When CdMgSe<sub>2</sub> (#122) is calculated with DFT (PBEsol), the volume is 27.1 Å³ per atom. When the (10-10) face of 4H-SiC (5.3 Å thick hydrogen-passivated film) is calculated with DFT (PBEsol), the distance between the film's outermost nuclei other than H is 4.410 Å and the shortest distance between two atoms other than H is 1.875 Å. When the (010) surface of In2AlAsSb2 (Imm2) (13.2 Å film) is calculated with PET-OMAD-S (machine-learned potential), the surface energy is 0.42 J/m². We ran SevenNet-l3i5 (machine-learned potential) on K2AgVS4 (Fddd) and found that its volume is 27.3 Å³ per atom. Experiment gives it a volume of 26.18 Å³/atom (diffraction). When the (010) face of GeSi<sub>2</sub>N<sub>4</sub> (#11) (slab thickness = 7.4 Å) is calculated with DFT (LDA), the electron affinity is 4.99 eV. When silicon replacing aluminum in AlSb (#156) (1 of 18 replaced) is calculated with DFT (PBEsol), the lattice constant a is 4.361 Å, the lattice constant c is 7.099 Å, the mean distance from the doped site to its 4 nearest neighbours is 2.645 Å and the change in volume per atom is -0.311 %. We ran DFT (LDA) on the (100) face of lautite (CuAsS) (#62) (slab thickness = 16.8 Å) and found that its mean distance to the nearest neighbour is 2.229 Å, its distance between the film's outermost nuclei is 15.09 Å and its shortest distance between two atoms is 2.176 Å. We ran PBE+D3(BJ) on neutral hydrogen at an interstitial site in ZrHf<sub>3</sub>S<sub>8</sub> (#164) (36-atom supercell) (remark: doubtful) and found that its net spin moment of the cell is 0.348 μB and its largest spin moment on one atom is 0.056 μB.